Simulation summary

Within DFT (PBE), HfMoTe₄ in P6̄m2, No. 187 (remark: doubtful: it includes the strain energy of another functional's geometry) is found to have an enthalpy of formation of -0.43 eV/atom.

Within CHGNet 0.3.0 (machine-learned potential), In₂Ga₃AlAs₆ in P3m1, No. 156 is found to have an average volume per atom of 25.6 Å3/atom.

YSc₃InN₅ in Cm, No. 8 (+1.2% strain applied along the [010] axis) was studied in PET-OMat-S+D3(BJ) (machine-learned potential), where its strain energy per atom equals 1.719 meV atom⁻¹ and its σ (uniaxial, tension positive) equals 3.766 GPa.

Within optB88-vdW, TiNbAlC in P6̄m2, No. 187 (ordering with P6̄m2 symmetry, 0% of pairs unlike) is found to have a density of states N(E) averaged over approximately EF ± 0.4 eV of 0.383 states/eV per atom and a configurational energy (P3̄m1 ordering taken as zero) of 2.990 meV atom⁻¹.

Within SevenNet-0 (machine-learned potential), Au₄In₇Sb in R3m, No. 160 is found to have a lowest ω_opt(Γ) (< 0 if imaginary) of 13.49 cm^-1.

Within vdW-DF-C09, MnFe₂Pd₄Pt₅ in Pmm2, No. 25 (using the MnFe₂Pd₄Ni₅ cell parameters) is found to have a density of states N(E) averaged over approximately EF ± 0.4 eV of 0.912 states/eV per atom, an electron spin polarization in an energy window around EF of -18.85 % and a largest single-site spin moment (m_max) of 3.485 μB.

Ti3Pt3Ge2Si in I-4m2 (+4.5% biaxial strain in the (001) plane) was studied in PET-OMAD-S (machine-learned potential), where its average volume per atom equals 17.7 Å3/atom.

Experiment gives ScNbO4 (monoclinic wolframite-type, P2/c) at ambient pressure a band gap of 4.8 eV (powder, UV-vis diffuse reflectance). Within RPBE, ScNbO₄ in P4̄m2, No. 115 (pressurized to 20 GPa) is found to have a calculated band-gap energy of 1.85 eV.